Computed values

## K₃TeF [Pm3̄m], (001)-plane biaxial strain: -1.2%
PBE+D3(BJ) results
V/N: 28.1 Å^3/atom

## Ce₂GaSb₄As [I4mm], (001)-plane biaxial strain: -3.6%
DFT (r2SCAN) results
V/N: 24.2 Å^3/atom

## Gd2AuAl6Si4 [R-3m]
PBE+U results
V/N: 20.1 Å^3/atom
measured: volume 19.58 Å³/atom (293 K, diffraction)

## In₂SiGeO₇ [Cm], uniaxial strain ε = -1.6% along [001]
DFT (PBEsol) results
V/N: 12.4 Å^3/atom